rhombohedral strontium hafnate (R3m, no. 160)
functional: GW (G0W0 from PBE)
calculated minimum direct band gap: 5.820 eV
measured: SrHfO3 (Pnma): band gap = 6.1 eV (film, spectroscopic ellipsometry)

orthorhombic intermetallic PtCu₃Al₈ (C222, no. 21), (001) biaxial strain, ε = -1.5%
functional: PBEsol
a: 4.834 Å
length of lattice vector b: 8.355 Å
cell parameter along the c axis: 8.696 Å
crystal density: 5.688 g/cm³
mean nearest-neighbour distance: 2.514 Å
smallest first-neighbour distance of platinum: 2.417 Å

monoclinic gallium yttrium nitride (Ga₃YN₄) (Cm, no. 8)
functional: PBEsol
ΔHf: -0.69 eV atom⁻¹

VTe (Cmcm)
functional: r2SCAN
total magnetic moment per atom: 0.00 μB/atom

tetragonal aluminum niobate (P4̄m2, no. 115), at 6 gigapascals
functional: PBE
remark: doubtful
electron band mass: 0.73 m_e

rhombohedral Ni₃SO₆ (R3, no. 146), at the lattice parameters of Ni₃SeO₆
functional: r2SCAN
total magnetic moment per atom: 0.60 μB/atom

monoclinic Si₂GeO₆ (C2, no. 5)
functional: PBE0@PBE
calculated bandgap energy: 7.27 eV

orthorhombic intermetallic NiPt (Imm2, no. 44)
functional: PBEsol
mean atomic volume: 12.9 A^3/atom

Ba2PbSnO6 (P4/mmm), +1.5% uniaxial strain along [100]
functional: PBEsol
remark: doubtful
density of states within about 0.2 eV of the Fermi energy: 0.054 states/eV per atom

LiAgTa2O6 (R32), +3% biaxial strain in the (0001) plane
functional: PBEsol
out-of-plane strain ε⊥ for the (0001) orientation: -2.559 %

orthorhombic hafnium nickel germanide (HfNiGe₂) (Pmc2₁, no. 26)
functional: r2SCAN
remark: doubtful: it includes the strain energy of another functional's geometry
ΔHf: -0.27 eV atom⁻¹

cubic intermetallic CuAl (Pm3̄m, no. 221)
functional: EAM (force field)
elastic tensor component C11: 53.42 GPa
elastic tensor component C12: 78.81 GPa
elastic tensor component C44: 46.53 GPa

rhombohedral intermetallic ZnSnBi₂ (R3m, no. 160), sheared by +4.5% between the [112̄0] and [0001] axes
functional: PBE
density of states within about 0.2 eV of the Fermi energy: 0.155 states/eV per atom
mean carrier speed at the Fermi energy: 5.780 10⁵ m/s
elastic strain energy: 2.717 meV/atom
shear component of the stress tensor: 0.488 GPa

aluminum nitride, +2% strain along the [0001] axis, no transverse cell relaxation
functional: PBE
electron band mass: 0.29 m_e

monoclinic bismuth manganese selenide (BiMnSe₃) (C2/m, no. 12)
functional: LDA
remark: doubtful: it includes the strain energy of another functional's geometry
ΔHf: -0.21 eV atom⁻¹

trigonal lead cadmium sulfide (PbCdS₂) (P3m1, no. 156), at the lattice parameters of PbCdSe₂
functional: rSCAN
electron band mass: 0.36 m_e

gallium phosphide, (110) biaxial strain, ε = -1%
functional: GFN1-xTB (tight binding)
mean atomic volume: 22.2 A^3/atom
measured: unstrained GaP (F-43m): volume = 20.24 Å³/atom (diffraction)

GeSi2C2Sn (Imm2), +1.5% biaxial strain in the (010) plane, other dimensions held
functional: r2SCAN
density of states within about 0.2 eV of the Fermi energy: 0.253 states/eV per atom
elastic strain energy: 6.698 meV/atom
average in-plane stress (tensile positive): 4.707 GPa

orthorhombic SnPbSi₄Ge₆ (C222, no. 21)
functional: SevenNet-l3i5 (machine-learned potential)
ΔHf: 0.09 eV atom⁻¹

monoclinic lanthanum nickel tin oxide (La₂NiSnO₆) (P2₁/c, no. 14), (001)-layered antiferromagnetic order
functional: PBE0
calculated minimum direct band gap: 5.223 eV
maximum local spin moment: 1.726 μB

ZrTiGe2 (Pmmn)
functional: PET-OMat-S (machine-learned potential)
mean atomic volume: 17.9 A^3/atom

orthorhombic yttrium scandium aluminum nitride (YScAlN₃) (Imm2, no. 44)
functional: SevenNet-l3i5 (machine-learned potential)
remark: without LO-TO splitting
highest optical phonon frequency at Γ: 627 1/cm

trigonal intermetallic Co₂NiSn₆ (P3̄m1, no. 164)
functional: SevenNet-0 (machine-learned potential)
elastic tensor component C44: 24.56 GPa

B1 zinc oxide, (111) biaxial strain, ε = -1%
functional: PBE
remark: without LO-TO splitting
highest optical phonon frequency at Γ: 226 1/cm
measured: ZnO (P63mc): highest zone-centre phonon = 552 cm⁻¹ (the silent B1 mode, at 10 K, by inelastic neutron scattering, on a single crystal)